At the DFT (r2SCAN) level, MoP3 (space group P21/m) (no spin) shows a density of 4.75 g/cm³, a cohesive energy of 4.26 eV/atom and a states at Fermi level of 0.34 per eV per atom. According to DFT (r2SCAN), TbAu2Pb5 (space group No. 38) has a density of 11.53 g/cm³, an energy above competing phases of 93 meV/atom and a states at Fermi level of 0.48 per eV per atom. At the DFT-PBE level, GdMg7 (space group No. 166) shows a bulk modulus of 35 GPa. At the DFT-PBE level, AlB2-type CrB2 (space group P6/mmm) shows a largest atomic moment of 1.19 μB, a magnetisation of 0.00 T, a size of the spin polarisation at Fermi level of 0.0 % and a lead of parallel spins over the best other order of -45 meV per magnetic atom. When it is measured, the ordered moment is 0.5 μB (hexagonal C32 (AlB2-type), single crystal, for Cr, neutron scattering).